DFT results

compound; space group; case; measured; method; result
AsCsGa2O9RbTa; No. 19; -; -; r²SCAN; electronic permittivity by r2SCAN 2.87
CuHf2Nb; No. 123; -; -; r²SCAN; "density 11.62 g/cm³; cohesive energy 5.77 eV/atom; states at Fermi level 1.046 per eV per atom"
Bi5S12Sb3; No. 146; -; -; r2SCAN+rVV10; calculated band gap 2.00 eV
beryllium aluminate; No. 148; -; BeAl2O4 (chrysoberyl, Pnma): band gap 9.0 eV (single crystal); HSE; calculated band gap 6.62 eV
SRO; No. 15; -; SrRuO3 (Pnma): net moment 0.324 μB/atom (roughly, extrapolated to 0 K, by SQUID magnetometry, on a single crystal); r²SCAN; net moment 0.40 μB per atom
TiCd2; P6/mmm; -; -; optB86b-vdW; "density 7.89 g/cm³; states at Fermi level 1.082 per eV per atom"
Dy2RhCu; Fm-3m; (110) surface; -; r²SCAN; surface energy 1.19 J/m²
Al2Rh4O9; P-3c1; temperature: 300, mass of: Al, mass: 102.9; -; Boltzmann equation in r2SCAN, with Al's mass set to 102.9; "mean lattice thermal conductivity at 300 K by the Boltzmann equation in r2SCAN, with one element's mass changed 27.22 W/(m K); lattice thermal conductivity in its best direction at 300 K by the Boltzmann equation in r2SCAN, with one element's mass changed 28.90 W/(m K); lattice thermal conductivity in its worst direction at 300 K by the Boltzmann equation in r2SCAN, with one element's mass changed 23.86 W/(m K); ratio of the best direction's lattice thermal conductivity to the worst's at 300 K by the Boltzmann equation in r2SCAN, with one element's mass changed 1.21; mean lattice thermal conductivity with one isotope of each element at 300 K by the Boltzmann equation in r2SCAN, with one element's mass changed 27.31 W/(m K); mean width of the phonons, as a share of their frequency, at 300 K by the Boltzmann equation in r2SCAN, with one element's mass changed 0.87 %"